DFT results

- ScAl3N4 (space group P3m1), -0.5% biaxial strain in the (0001) plane: DD-RSH-CAM calculated lowest direct bandgap 5.017 eV
- Al5PSb4 (space group R3m), at 3 GPa: DFT (LDA) calculated lowest direct bandgap 0.273 eV
- ordered CuIn₀.₅Ga₀.₅Te₂ (space group I-4, tetragonal), +2.25% equibiaxial strain in (110): DFT-r2SCAN calculated lowest direct bandgap 0.347 eV [experiment: CuIn0.5Ga0.5Te2 (alloy, I-42d): band gap 1.27 eV (film, optical absorption)]
- Au₂HgSiS₃Se (space group Cm, monoclinic): RS-DDH calculated lowest direct bandgap 1.254 eV
- TiSiC₂ (space group P3m1, trigonal), at 3 GPa: DFT-HSE06 calculated lowest direct bandgap 1.705 eV
- ordered LiCl₀.₅I₀.₅ (space group I-42d, tetragonal), +1.5% equibiaxial strain in (001): mBJ calculated lowest direct bandgap 6.353 eV
- FrLuO₂ (space group P6₃/mmc, hexagonal): DFT (LDA) calculated lowest direct bandgap 2.723 eV
- In2NP (space group P3m1), at 1 GPa: PBE0 calculated lowest direct bandgap 0.414 eV
- Pb₃SnO₆ (space group R-3, rhombohedral): M11 calculated lowest direct bandgap 7.251 eV
- InGa₅P₅Sb (space group P3m1, trigonal), -1.2% equibiaxial strain in (0001): sX-LDA calculated lowest direct bandgap 0.332 eV, strain-induced change in total energy 4.004 meV per atom, mean in-plane normal stress in the tension-positive convention -2.264 GPa
- HfSi2GeO8 (space group Cmm2), at 1.5 GPa: DD-r2SCANH calculated lowest direct bandgap 5.977 eV
- aluminum niobate (space group I4₁md, tetragonal), +1.5% shear, axes [001] and [100]: HSE12s calculated lowest direct bandgap 4.057 eV, strain-induced change in total energy 0.950 meV per atom, shear stress τ 2.005 GPa